Calculated properties

Experimentally, Cu (Fm-3m) has a C44 of 75.4 GPa (cubic, single crystal, 298 K), a Poisson's ratio of 0.343 (annealed), a longitudinal speed of sound of 5.01 km/s (approximate), a transverse speed of sound of 2325 m/s (293 K) and a Debye temperature of 320 K (fcc, 298 K, calorimetric).
Task: estimate the revTPSS result for Cu [Fm-3m].
Answer: C44 106.6 GPa, Poisson's ratio (Hill) 0.333, polycrystalline longitudinal elastic wave velocity vl 5.325 km s⁻¹, transverse sound velocity vt of the polycrystalline aggregate 2.662 km s⁻¹ and Debye temperature (elastic) 397.4 K

Task: estimate the GGA-PBEsol result for tetragonal Fe2 Ni3 Pt3 [P4mm].
Answer: density of states within about 0.2 eV of the Fermi energy 0.919 states/eV per atom, spin polarization near the Fermi level -55.71 % and largest local spin magnetic moment μ_spin 3.026 Bohr magnetons

Q: What does GGA-PBEsol give for Sr2TaSnO6 [P4/mmm] (at 10 GPa)?
A: The density of states within about 0.2 eV of the Fermi energy is 0.233 states/eV per atom.

Q: What does PET-MAD-S 1.6 (machine-learned potential) give for tetragonal B1 Cl1 N2 Sn1 [I-4m2]?
A: The frequency of the lowest Γ-point optical mode (negative values denote imaginary frequencies) is 152.4 cm^-1.

Task: estimate the GGA-PBE result for AgInMo2O8 [I-4] (at 5 GPa).
Answer: mean atomic volume 12.1 Å^3/atom

In experiments on Fe (Im-3m), the volume is 11.73 Å³/atom (diffraction).
Task: estimate the EAM (force field) result for tetragonal iron [I4/mmm] (remark: doubtful).
Answer: mean atomic volume 12.2 Å^3/atom

Q: What does GGA-PBE give for orthorhombic ordered In0.5Al0.5As [Pmn21] (using the GaAlAs2 cell parameters)?
A: The frequency of the lowest Γ-point optical mode (negative values denote imaginary frequencies) is 36.07 cm^-1.

Q: What does PBE+U give for monoclinic Mn1 O6 Si2 Sr1 [C2/c]?
A: The largest local spin magnetic moment μ_spin is 4.640 Bohr magnetons.